Simulation summary

Formula & Space group & System & Method & Remark & Result & measured \\
\hline
hexagonal Y$_2$ZrBi$_2$Se (yttrium zirconium bismuth selenide) & P6$_3$/mmc & (10$\bar{1}$1) face & r²SCAN & perhaps lowered by a distortion & surface energy per unit area 0.92 J m-2 & - \\
triclinic BaW$_2$O$_7$ (barium tungsten oxide) & P$\bar{1}$ & no spin & r²SCAN & - & theoretical density 6.83 g/cm3; E$_{coh}$ 6.39 eV atom⁻¹ & - \\
Mg3SbN & P63/mmc & - & r²SCAN & - & theoretical E$_{gap}$ 1.47 eV & Mg3SbN (Pm-3m): smallest direct gap = 1.3 eV (film, 295 K, optical absorption onset) \\
orthorhombic dicalcium silicide & Pbcm & - & HSE & - & theoretical minimum direct band gap 0.87 eV & Ca2Si (Pnma): band gap = 0.9 eV (298 K, from conductivity slope or optical absorption edge, not stated which) \\
monoclinic BaAuInO$_4$ (barium gold indium oxide) & C2/c & - & r²SCAN & - & enthalpy of formation -1.62 eV atom⁻¹ & - \\
trigonal MnO$_7$RuS & P$\bar{3}$ & - & HSE06+D3 & the magnetic order is undecided & magnetic moment per atom 0.10 μ_B/atom & - \\
orthorhombic GaGe$_2$Sb & Pmma & - & r2SCAN+rVV10 & - & compression modulus 60 GPa & - \\
triclinic BaHfLa$_3$O$_{12}$ScY$_2$ & P$\bar{1}$ & - & r²SCAN & - & theoretical E$_{gap}$ 4.69 eV & - \\
trigonal MgScN (magnesium scandium nitride) & P3m1 & - & r²SCAN & - & volume per atom 16.8 Å^3/atom & - \\
infinite-layer LaNiO$_2$ & - & - & r²SCAN & - & volume per atom 13.1 Å^3/atom & - \\
tetragonal LiMoO$_2$ (lithium molybdenum oxide) & I4$_1$/amd & - & r2SCAN+U & - & maximum on-site magnetic moment 1.66 μ_B; net magnetization 0.00 T; energy of the lowest non-ferromagnetic order relative to the ferromagnetic state -235 meV per magnetic atom & - \\
trigonal TiNi$_3$Sb$_4$ (titanium nickel antimonide) & P$\bar{3}$m1 & - & r2SCAN+rVV10 & - & volume per atom 18.0 Å^3/atom & - \\
Cu2TaAl & Cm & - & r²SCAN & - & magnetic moment per atom 0.00 μ_B/atom & - \\
cubic Mn$_3$Co$_3$Si$_2$ (manganese cobalt silicide) & Pn$\bar{3}$m & - & r²SCAN & - & enthalpy of formation -0.40 eV atom⁻¹ & - \\
cubic Fe-Ga compound FeGa & Pm$\bar{3}$m & - & GGA-PBEsol & the magnetic order is undecided & maximum on-site magnetic moment 0.69 μ_B; net magnetization 0.33 T; magnitude of the spin polarisation of the Fermi-level density of states 75 %; energy of the lowest non-ferromagnetic order relative to the ferromagnetic state 4 meV per magnetic atom & - \\
perovskite-type rubidium niobate & Amm2 & - & r²SCAN & - & shear modulus of elasticity 41 GPa; Young's modulus (Y) 108 GPa & - \\